First-principles data

Q: What does r²SCAN give for Pb5Cd2Se2Te5 (space group Cm)?
A: The unit-cell parameter a is 7.721 Å, the b-axis length is 4.452 Å and the c is 25.60 Å.

Task: estimate the PET-OMAD-S (machine-learned potential) result for magnesium on the aluminum site (Mg_{Al}) in B8 aluminium arsenide (sublattice concentration 1/18).
Answer: substitutional energy -0.2 eV

Q: What does optPBE-vdW give for the (101) surface of TiNi2Si3 (space group I4/mmm) (7.3 Å film)?
A: The electronic DOS in a window of about ±0.2 eV centered on the Fermi energy is 0.512 states/eV per atom.

Q: What does HSE give for a neutral Nb vacancy in TaNbRu6 (space group I4/mmm) (32-atom cell, from the pure elements) (remark: doubtful: it includes the strain energy of another functional's geometry)?
A: The ΔEf is 5.0 eV.

Q: What does optB88-vdW give for Fe3Pt4Ni2 (space group C2/m)?
A: The total magnetic moment per atom is 1.3 Bohr magnetons per atom.

Q: What does WC give for the (100) surface plane of PtAu (space group Cmmm) (thickness t = 6.9 Å)?
A: The electronic DOS in a window of about ±0.2 eV centered on the Fermi energy is 0.881 states/eV per atom.

Task: estimate the GGA-PBEsol result for ScPd2Ag (space group P4/mmm) (remark: doubtful: the average over energy may be far from the value at the Fermi level itself, and can even change the other way).
Answer: electronic DOS in a window of about ±0.4 eV centered on the Fermi energy 0.477 states/eV per atom

Q: What does r2SCAN+SOC give for InAu2Sb (space group Pm)?
A: The electronic DOS in a window of about ±0.4 eV centered on the Fermi energy is 0.393 states/eV per atom.

Q: What does PBEsol+D3(BJ) give for the (100) surface plane of Rb2HOBr (space group P2_1/m) (thickness t = 13.1 Å) (remark: doubtful: it includes the strain energy of another functional's geometry)?
A: The surface energy is 0.3 J/m².

Q: What does r2SCAN+D3(BJ)-ATM+SOC give for InGaAl4P2Sb4 (space group Cm)?
A: The effective mass of electrons is 0.21 mₑ.

Task: estimate the HSE03 result for lead on the gallium site (Pb_{Ga}) in a sheet of InGaSSe (sublattice concentration 1/9) (remark: doubtful).
Answer: electron affinity (EA) 5.1 eV

Task: estimate the HSE result for sulfur on the oxygen site (S_{O}) (2-fold site) in LuSeO3Cl (space group Pnma) (sublattice concentration 1/12).
Answer: unit-cell parameter a 7.702 Å, b-axis length 6.842 Å, c 8.746 Å, average distance from the dopant site to its nearest neighbor 2.108 Å and ΔV_atom/V_atom 5.766 %

Q: What does r²SCAN give for the (110) surface of MgGa5 (space group C2/m) (14.7 Å film) (remark: doubtful: it includes the strain energy of another functional's geometry)?
A: The surface energy is 0.5 J/m².

Task: estimate the r²SCAN result for arsenic on the tellurium site (As_{Te}) in Nb2Se3Te (space group P-6m2) (sublattice concentration 1/6).
Answer: electronic DOS in a window of about ±0.4 eV centered on the Fermi energy 0.747 states/eV per atom

Q: What does r2SCAN+rVV10 give for iron on the palladium site (Fe_{Pd}) in CoPdNi2 (space group P-6m2) (sublattice concentration 1/9) (remark: doubtful: it includes the strain energy of another functional's geometry)?
A: The substitutional energy is -0.6 eV.

Q: What does r2SCAN+rVV10 give for the (001) surface plane of V8Mo4Cr (space group C2/m) (thickness t = 9.1 Å)?
A: The surface energy is 3.5 J/m².

Q: What does GGA-PBEsol give for the (001) surface plane of clinopyroxene CaFeGe2O6 (thickness t = 10.4 Å)?
A: The total magnetic moment per atom is 0.4 Bohr magnetons per atom.

Task: estimate the GGA-PBEsol result for the (010) surface plane of GaAl4P2Sb3 (space group Cm) (thickness t = 6.2 Å).
Answer: surface energy 0.7 J/m²

Q: What does DFT-LDA give for RuC2 (space group Pmmn)?
A: The V/N is 9 A^3/atom.

Q: What does GGA-PBEsol give for indium on the ruthenium site (In_{Ru}) in B20 RuGe (space group P2_13) (sublattice concentration 1/16)?
A: The substitutional energy is 1.8 eV.

Task: estimate the HSE result for a neutral germanium vacancy (V_{Ge}) in YAlGe2O7 (space group C2) (calculated in a cell of 33 atoms).
Answer: mean outward displacement of first-shell atoms from the defect site 0.242 Å and largest host-atom relaxation distance 0.455 Å

Experimentally, Gd2Ti2O7 (Fd-3m) has a = 10.185 Å (pyrochlore).
Task: estimate the GGA-PBEsol result for Gd2Ti2O7 (space group Fd-3m).
Answer: unit-cell parameter a 10.12 Å

Q: What does r²SCAN give for a neutral Zr vacancy in ZrTaSi (space group P4/nmm) (24-atom cell, from the pure elements)?
A: The ΔEf is 4.9 eV.

Task: estimate the HSE result for the (101) surface plane of Ti4Ru5Sn (space group P4/mmm) (thickness t = 9.0 Å) (remark: doubtful: it includes the strain energy of another functional's geometry).
Answer: surface energy 2.9 J/m²

Task: estimate the GGA-PBEsol result for the (110) surface plane of Ta2AuAl (space group P4mm) (thickness t = 4.0 Å).
Answer: workfunction 4.6 eV

Task: estimate the OFR2 result for a (100) film of CaAu2Si2 (about 11 Å thick, with Ag for the outermost Au).
Answer: electronic DOS in a window of about ±0.2 eV centered on the Fermi energy 0.385 states/eV per atom

Q: What does GGA-PBEsol give for the (10-11) surface plane of WRh3 (space group P6_3/mmc) (thickness t = 6.4 Å)?
A: The surface energy is 3.3 J/m².

Task: estimate the r²SCAN result for gallium on the cobalt site (Ga_{Co}) (next to 7 Si) in Ru3Co5Si8 (space group R3) (sublattice concentration 1/10).
Answer: electronic DOS in a window of about ±0.4 eV centered on the Fermi energy 0.346 states/eV per atom, spin polarization around the Fermi energy -26.63 %, net spin magnetic moment per cell 2.26 Bohr magnetons and highest spin magnetic moment among all atomic sites 0.612 Bohr magnetons

Q: What does vdW-DF2 give for the (100) surface plane of K2CdGeO4 (space group I-4) (thickness t = 5.9 Å)?
A: The calculated smallest valence-to-conduction band gap at the same k-point is 1.943 eV.

Task: estimate the optPBE-vdW result for a neutral scandium vacancy (V_{Sc}) in ScHf4N4 (space group I4/m) (relative to the pure elements, supercell of 36 atoms) (remark: doubtful: it includes the strain energy of another functional's geometry).
Answer: ΔEf 2.4 eV

Task: estimate the GGA-PBEsol result for RuZnCd5 (space group Immm).
Answer: electronic DOS in a window of about ±0.4 eV centered on the Fermi energy 0.411 states/eV per atom, G_Hill 38.26 GPa, Hill-averaged Young's modulus 101.0 GPa, highest Γ-point phonon frequency of the simulation cell 209.6 1/cm, polycrystalline Poisson's ratio ν (Hill average) 0.321 and longitudinal sound speed in the polycrystalline material 4.012 km s⁻¹

Experiment gives GdCuOSe (P4/nmm) a = 3.919, c = 8.723 Å (powder X-ray diffraction).
Task: estimate the GGA-PBEsol result for GdCuOSe (space group P4/nmm).
Answer: unit-cell parameter a 3.876 Å and c 8.569 Å